Calculations on trigonal SrZn2As2 (No. 164) with r2SCAN yield a crystal density of 5.47 g/cm3, a signed distance to the hull of all other phases (positive above) of -91 meV atom⁻¹ and an energy of cohesion of 2.91 eV/atom. With r2SCAN+U, from the elastic constants, we obtain for tetragonal Pt2TiO6 (No. 136) a longitudinal elastic wave velocity of the polycrystalline aggregate of 6.35 km/s, a polycrystalline shear wave velocity vs of 3.04 km/s and a Debye temperature (TD) derived from the elastic tensor of 444 K. Calculations on the (01-18) surface plane of rhombohedral Ti2Nb2C3N (No. 166) with r2SCAN yield an electron work function of 3.46 eV. With r2SCAN+rVV10, we obtain for orthorhombic BaBe(CN2)2 (No. 62) a cell volume per atom of 13.6 Å³/atom. With r2SCAN, we obtain for cubic Mg4As2O (No. 227) an E_f of -0.94 eV/atom. As measured, Fe3Sn (P63/mmc) has a volume of 13.98 Å³/atom (diffraction). Calculations on D019 Fe3Sn (No. 194) with r2SCAN yield a cell volume per atom of 14.2 Å³/atom. With r2SCAN, we obtain for orthorhombic NdTiTaO6 (No. 33) a G of 96 GPa and an E of 245 GPa. With HSE06, we obtain for trigonal OsBeGe (No. 151) a theoretical minimum direct band gap of 1.01 eV and a theoretical E_gap with SO coupling of 0.78 eV.